{"formula": "Cs₂SiAsP", "sg": "Ima2, No. 46", "xc": "hybrid DFT (HSE06)", "calculated band gap [eV]": 1.90}
{"formula": "P", "sg": "Fmmm, No. 69", "case": "at 3 GPa", "xc": "HSE06+D3(BJ)", "calculated band gap [eV]": 0.00, "experimental value": "P (orthorhombic black phosphorus (A17), Cmce) at ambient pressure: band gap 0.35 eV"}
{"formula": "MnPd₂Al", "sg": "P4/mmm, No. 123", "xc": "PBEsol+DMFT", "remark": "not the ground state", "calculated band gap [eV]": 0.00}
{"formula": "BaAl₂TiO₆", "sg": "R3, No. 146", "case": "R3 order with 67% unlike pairs", "xc": "hybrid DFT (HSE06)", "calculated band gap [eV]": 5.15}